Formula & Space group & System & experiment & Theory & Remark & Result \\
\hline
TaCrAlC & P-6m2 & (11-20) surface, 7.4 Å film & - & HSE12s & doubtful: it includes the strain energy of another functional's geometry & γ_surf 2.49 J/m^2 \\
Sc4InGeC2 & P-6m2 & neutral Ge-on-C antisite, 32-atom cell, from the pure elements & - & DFT-r2SCAN & - & defect formation enthalpy ΔHf 2.47 eV \\
Co3Pd5 & P4/mmm & iridium dopant on a cobalt site (site 2 of 2), 16.7% Ir & - & DFT-PBEsol & - & near-Fermi-level density of states (DOS, window half-width ≈ 0.4 eV) 1.204 states/eV per atom; spin polarization near the Fermi level -50.59 %; total spin moment per cell 13.45 Bohr magnetons; maximum site-projected spin moment 1.991 Bohr magnetons \\
Rb3KAg2Sb2 & Pm & germanium dopant on an antimony site (site 2 of 2), 1 in 8 & - & HISS & - & calculated HOMO-LUMO gap 0.973 eV; total spin moment per cell 1 Bohr magnetons; maximum site-projected spin moment 0.264 Bohr magnetons \\
Na2MgIrO4 & P2/m & N substituting for O (6-fold site), 1 in 16 & - & HSEsol & - & near-Fermi-level density of states (DOS, window half-width ≈ 0.4 eV) 0.006 states/eV per atom; total spin moment per cell 5 Bohr magnetons; maximum site-projected spin moment 0.736 Bohr magnetons \\
Co3NiSiGe & Pmn21 & - & - & DFT-HSE06 & - & magnetization M 0.63 μB/atom \\
ZrSi2C3 & Pmm2 & neutral hydrogen interstitial, 24-atom cell, from the pure elements & - & DFT-PBEsol & - & defect formation enthalpy ΔHf 0.28 eV \\
chalcopyrite InGaAs2 & - & (1 1 0) surface plane, 8.3 Å film & - & DFT-PBEsol & - & electron affinity 3.94 eV \\
Pt2AuGa2 & P4/mbm & (1 0 0) surface plane, 7.4 Å film & - & DFT (LDA) & doubtful: it includes the strain energy of another functional's geometry & γ_surf 1.85 J/m^2 \\
Ti5In4 & - & (110) film, about 7 Å thick, with Pb for the outermost In & - & DFT-PBEsol & - & mean nearest-neighbour distance 2.858 Å; thickness between the outermost atoms 5.671 Å; nearest-neighbor distance between a substituted site and the rest of the film 2.971 Å \\
La3Ni4Ga2 & C2/m & - & - & r2SCAN-L & - & near-Fermi-level density of states (DOS, window half-width ≈ 0.4 eV) 0.802 states/eV per atom \\
Nb3TiC2Ge2 & P3m1 & neutral titanium-on-niobium antisite defect (site 2 of 3), 32-atom cell & - & DFT-r2SCAN & - & near-Fermi-level density of states (DOS, window half-width ≈ 0.4 eV) 0.463 states/eV per atom \\
L21 TiPd2Al & - & (1 1 0) surface plane, 6.6 Å film & - & DFT-r2SCAN & - & mean nearest-neighbour distance 2.612 Å; film thickness (nucleus to nucleus) 4.433 Å; minimum distance between any two atoms 2.566 Å \\
Mg2Sc3Pd4 & - & (0001) film, about 9 Å thick (on the ordered crystal's own axes), with Y for the outermost Sc & - & SOGGA & - & vacuum work function 2.55 eV \\
Mg3BeCd2Se6 & P1 & - & - & SevenNet-l3i5 (machine-learned potential) & - & K0 47 GPa \\
La2PdNiSb2 & P-6m2 & (11-20) surface plane, 4.5 Å film & - & DFT-HSE06 & - & ionization potential (IP) 4.30 eV \\
Be2Y2SiO7 & P-421m & - & volume = 10.50 Å³/atom (diffraction) & r2SCAN+D3(BJ) & - & volume 10.4 A^3/atom \\
La8Ir3PdAu4 & R-3m & neutral Pd-on-Au antisite (site 1 of 2), 32-atom cell & - & DFT-HSE06 & - & near-Fermi-level density of states (DOS, window half-width ≈ 0.4 eV) 0.485 states/eV per atom \\
Fe8Pt3Ni & Pmmm & neutral platinum vacancy (next to 10 Fe and 2 Ni), 48-atom cell, from the pure elements & - & SevenNet-l3i5 (machine-learned potential) & - & defect formation enthalpy ΔHf 2.22 eV \\
PdAu8 & I4/mmm & (110) surface, 18.2 Å film & - & WC & - & near-Fermi-level density of states (DOS, window half-width ≈ 0.2 eV) 0.314 states/eV per atom \\
Sc4C2SSe & P-6m2 & - & - & DFT-PBEsol & - & lowest ω_opt(Γ) (< 0 if imaginary) 110.8 cm-1 \\
Sc5RhAu4 & P4/mmm & - & - & DFT (LDA) & doubtful: it includes the strain energy of another functional's geometry & formation energy per atom -0.89 eV/atom \\
GaAlSe3 & C2/m & sheet, 1 layer & - & vdW-DF-C09 & - & effective mass of electrons 0.61 m_0 \\
ScRh2Pt & P4/mmm & zirconium dopant on a scandium site, 1 in 8 & - & DFT-r2SCAN & - & lattice parameter a 3.949 Å; c-axis length 3.881 Å; mean distance between the dopant and its 12 nearest neighbours 2.783 Å; relative change in volume per atom 0.343 % \\